{"compound": "TaV₅N₆", "space_group": "P6̄m2", "method": "PET-OMat-S (machine-learned potential)", "frequency of the lowest Γ-point optical mode (negative values denote imaginary frequencies) [cm^-1]": 94.84}
{"compound": "GeSiO₄", "space_group": "P6₃", "system": "pressure: 12 GPa", "method": "PBE0@PBE", "calculated VBM–CBM gap [eV]": 7.25}
{"compound": "AlBP₂", "space_group": "R3m", "method": "hybrid DFT (HSE06)", "calculated minimum direct band gap [eV]": 2.374}
{"compound": "HfTi₂C₃", "space_group": "C2/m", "system": "uniaxial strain ∥ [100]: +2%, transverse dimensions constant", "method": "DFT (PBE)", "strain energy [meV/atom]": 5.539, "uniaxial tensile stress (negative in compression) [GPa]": 8.947}
{"compound": "PdNb2S3Se3", "space_group": "Cm", "system": "+1.6% uniaxial strain along [010], other dimensions held", "method": "PBE+D3(BJ)", "average nearest-neighbor distance ⟨d_NN⟩ [Å]": 2.462, "shortest center-to-vertex distance in the Se coordination polyhedron [Å]": 2.451, "maximum first-shell bond length around selenium [Å]": 2.734}
{"compound": "ZrCo₄Al₈", "space_group": "I4/mmm", "method": "SevenNet-0 (machine-learned potential)", "remark": "without LO-TO splitting", "maximum zone-center phonon frequency (no LO-TO splitting) [cm^-1]": 373}
{"compound": "Au₃Pd₃Sn₂", "space_group": "Pm", "method": "DFT (PBEsol)", "total density of states (TDOS) at E_F [states/eV per atom]": 0.418}
{"compound": "Pb2SbBr", "space_group": "P3m1", "method": "DFT (r2SCAN)", "CBM effective mass [m0]": 0.40}
{"compound": "AlBNP", "space_group": "P6̄m2", "system": "uniaxial strain ∥ [112̄0]: +3%, transverse dimensions constant", "method": "RPBE+D3", "strain energy [meV/atom]": 16.28, "uniaxial tensile stress (negative in compression) [GPa]": 11.85}
{"compound": "Au2NiSn3", "space_group": "R-3c", "method": "DFT (PBEsol)", "frequency of the lowest Γ-point optical mode (negative values denote imaginary frequencies) [cm^-1]": 44.30}
{"compound": "PrBi₂O₄I", "space_group": "P4/mmm", "method": "PET-OMat-S (machine-learned potential)", "cell volume per atom [Å³ per atom]": 19.9, "observed": "volume 18.94 Å³/atom (diffraction)"}
{"compound": "TiMoS2Se2", "space_group": "P3m1", "system": "+3% biaxial strain in the (0001) plane", "method": "GFN1-xTB (tight binding)", "remark": "doubtful: it relaxed to a cell whose proportions differ from the given one's by over 8%", "calculated VBM–CBM gap [eV]": 0.02}
{"compound": "LaTiPt2", "space_group": "Fm-3m", "method": "DFT (r2SCAN)", "remark": "not the ground state", "cell volume per atom [Å³ per atom]": 20.5}
{"compound": "HfTi₂VO₈", "space_group": "P2", "method": "AM05", "remark": "doubtful: it includes the strain energy of another functional's geometry", "ΔH_f [eV per atom]": -2.92}
{"compound": "zinc blende SiGe", "method": "DFT (PBEsol)", "polycrystalline shear modulus in the Voigt-Reuss-Hill approximation [GPa]": 56.32, "Hill-averaged Young's modulus [GPa]": 137.4, "ΔE relative to Pmm2 [meV/atom]": 7.61, "polycrystalline Poisson's ratio ν (Hill average)": 0.220, "Vickers hardness (empirical model) [GPa]": 8.505}
{"compound": "LiScTe₄", "space_group": "P2₁/c", "system": "+2.25% shear deformation between [010] and [001]", "method": "DFT (PBEsol)", "strain energy [meV/atom]": 0.553, "shear stress [GPa]": 0.304}